NaFeAs3O9 (No. 188) / r2SCAN / total magnetic moment per atom: 0.00 μB/atom
TiVO4 (I-4m2), +2.4% biaxial strain in the (001) plane / PW91 / total magnetic moment per atom: 0.17 μB/atom
Sr2RuO2S2 (No. 139) / WC / total magnetic moment per atom: 0.26 μB/atom
CsCoAsO4 (Pna21) / r2SCAN / total magnetic moment per atom: 0.00 μB/atom
CuMnSb (No. 119), ε_[100] = -1.5%, uniaxial / revTPSS / total magnetic moment per atom: 0.00 μB/atom
GdRu2Si2 (No. 139) / LDA / total magnetic moment per atom: 1.41 μB/atom; vs experiment: saturation moment per atom 1.4 μB (ThCr2Si2-type tetragonal, forced ferromagnetic, single crystal, 5 K, magnetization)
AlCo3 (No. 187) / WC / total magnetic moment per atom: 1.02 μB/atom
CoCu (No. 221) / AM05 / total magnetic moment per atom: 0.73 μB/atom
WVSe4 (No. 187) / HSE06 / total magnetic moment per atom: 0.17 μB/atom
RbCuScN2 (No. 115) / PBEsol / total magnetic moment per atom: 0.00 μB/atom
MnZnS2 (No. 8) / RPBE / total magnetic moment per atom: 0.00 μB/atom
NaCr3Fe2O8 (R-3m) / r2SCAN / total magnetic moment per atom: 0.07 μB/atom
CoFe2CrO6 (No. 12) / PBE+U / total magnetic moment per atom: 0.10 μB/atom
AgCuCr3O7 (Fmmm) / r2SCAN / total magnetic moment per atom: 0.50 μB/atom
MnCoNiPb (No. 216) / PBE / total magnetic moment per atom: 1.31 μB/atom
Cs2Ni3PbF12 (R-3m) / r2SCAN / total magnetic moment per atom: 0.11 μB/atom